formula	symmetry	case	functional	result	expt.
antifluorite dicalcium silicide	-	-	DFT-PBEsol	calculated band gap 0.5 eV	Ca2Si (Pnma): band gap 0.9 eV (298 K)
delafossite CuScO2	R-3m	pressure: 7.5 GPa	DFT-PBEsol	relative change in volume ΔV/V_0 -4.740 %	-
vanadium silicide (VSi3)	I4/mmm	-	PET-OMat-S (machine-learned potential)	atomic volume 13 Å^3/atom	-
ruthenium diboride	Fddd	-	DFT-PBEsol	incompressibility 319 GPa	RuB2 (Pmmn): bulk modulus 281 GPa (X-ray diffraction under pressure)